1. BaHf2O6Sr (space group P4/mmm, tetragonal), -1% axial strain in the [001] direction: GGA-PBEsol cell parameter a 4.141 Å, cell length c 8.184 Å, ρ_calc 8.022 g/cm^3, average nearest-neighbor distance 2.222 Å, minimum first-shell distance around Sr 2.874 Å, distance from Sr to its farthest first-shell neighbor 2.928 Å
2. CoCuRu2 (space group Pmmm, orthorhombic), (001) in-plane biaxial strain of +3%: GGA-PBEsol (remark: doubtful) cell parameter a 2.642 Å, lattice constant b 3.783 Å, cell length c 4.979 Å, ρ_calc 10.83 g/cm^3, average nearest-neighbor distance 2.480 Å, minimum first-shell distance around Co 2.489 Å
3. GeNi2Si (space group Pmn2_1, orthorhombic), +1% axial strain in the [100] direction: GGA-PBE cell parameter a 3.425 Å, lattice constant b 5.310 Å, cell length c 5.721 Å, ρ_calc 6.961 g/cm^3, average nearest-neighbor distance 2.323 Å, minimum first-shell distance around Ge 2.366 Å
4. GeNi4Si3 (space group Pm, monoclinic): GGA-PBE cell parameter a 5.207 Å, lattice constant b 3.414 Å, cell length c 5.672 Å, ρ_calc 6.451 g/cm^3, average nearest-neighbor distance 2.303 Å, cell angle beta (conventional cell) 90.04 degrees
5. 14H-silicon carbide (space group P3m1, trigonal): GGA-PBEsol cell parameter a 3.085 Å, cell length c 35.31 Å, ρ_calc 3.204 g/cm^3, average nearest-neighbor distance 1.889 Å, min. NN distance for Si 1.888 Å; vs experiment: a = 3.08, c = 35.277 Å (diffraction); SiC (4H, P63mc): density 3.16 g/cm³
6. NiCo2S4 (space group Fd-3m): GGA-PBEsol cell parameter a 9.196 Å, ρ_calc 5.207 g/cm^3, average nearest-neighbor distance 2.159 Å, minimum first-shell distance around Ni 2.136 Å, distance from Ni to its farthest first-shell neighbor 2.136 Å; vs experiment: a = 9.387 Å (X-ray powder diffraction)
7. barium titanium oxide (space group Amm2, orthorhombic), +0.75% axial strain in the [001] direction: GGA-PBEsol cell parameter a 3.950 Å, lattice constant b 5.689 Å, cell length c 5.749 Å, ρ_calc 5.994 g/cm^3, average nearest-neighbor distance 2.068 Å, minimum first-shell distance around O 1.861 Å; vs experiment: BaTiO3 (Amm2): a = 3.99, b = 5.669, c = 5.682 Å (diffraction, on the paper's own axes); unstrained BaTiO3 (perovskite, P4mm): density 6.02 g/cm³
8. Al9CoMg3Si5 (space group P-62m, hexagonal): GGA-PBE cell parameter a 6.626 Å, cell length c 7.842 Å
9. AgK5S3 (space group P-62m, hexagonal), (0001) in-plane biaxial strain of -1.5%: GGA-PBEsol cell parameter a 8.335 Å, cell length c 4.650 Å, ρ_calc 2.371 g/cm^3, average nearest-neighbor distance 2.834 Å, minimum first-shell distance around K 2.951 Å, distance from K to its farthest first-shell neighbor 3.323 Å
10. CdCl4Co (space group C2/m, monoclinic): rev-vdW-DF2 cell parameter a 11.58 Å, lattice constant b 3.659 Å, cell length c 6.482 Å, ρ_calc 3.857 g/cm^3, average nearest-neighbor distance 2.478 Å, cell angle beta (conventional cell) 101.0 degrees
11. magnesium tetrahydroaluminate, 2D form: r²SCAN cell parameter a 5.197 Å, vertical distance between the top and bottom atoms 6.720 Å, minimum first-shell distance around Al 1.574 Å, distance from Al to its farthest first-shell neighbor 1.622 Å
12. La2O6ScTi (space group I4/m, tetragonal): GGA-PBE cell parameter a 5.628 Å, cell length c 8.147 Å, ρ_calc 6.006 g/cm^3, average nearest-neighbor distance 2.117 Å